Simulation summary

Compound; Space group; System; Theory; Remark; Hole mass (harmonic mean over directions) [m_e]; Energy relative to the unstrained cell [meV/atom]; Mean in-plane stress, positive in tension [GPa]; expt.
monoclinic InSe; C2/m, no. 12; -0.5% isotropic strain within the (100) plane; r2SCAN+D3(BJ); doubtful: it relaxed to a cell whose proportions differ from the given one's by over 8%; 0.312; 0.242; -0.286; unstrained InSe (3-layer polytype, R3m): hole mass 0.73 m_e (in the basal plane, photoluminescence of acceptor levels)